Within PBEsol, orthorhombic MgFeO2 [#47] is found to have a volume of 9.4 Å³/atom.
Within rSCAN, BeHg3S4 [P-43m] (at 0.5 GPa) is found to have a volume of 22.4 Å³/atom.
monoclinic Mo3S4Se2 [#8] was studied in HSE06+D3, where its volume equals 18.5 Å³/atom.
MgIrRuNiC [Pmmm] was studied in HSE06, where its volume equals 12.3 Å³/atom.
Within PBEsol, rhombohedral BeHg3Te3S [#160] is found to have a volume of 28.5 Å³/atom.
rutile PbO2 ((001) biaxial strain, ε = +3%) was studied in r²SCAN+rVV10, where its volume equals 14.7 Å³/atom. When unstrained PbO2 (P42/mnm) is measured, the volume is 13.88 Å³/atom (diffraction).
Ba3ZnP2O [P4/mmm] (at 3 GPa) was studied in r2SCAN, where its volume equals 29.2 Å³/atom.
Sn4Pb4SeSTe6 [P-1] was studied in PET-MAD-S 1.6 (machine-learned potential), where its volume equals 32.1 Å³/atom.